C2H5FeN2O3S (C2/c): calculated and measured properties

Volume. Calculations give 10.59 Å³/atom with r2SCAN+rVV10. Measurements give 11.28 Å³/atom (150 K, diffraction).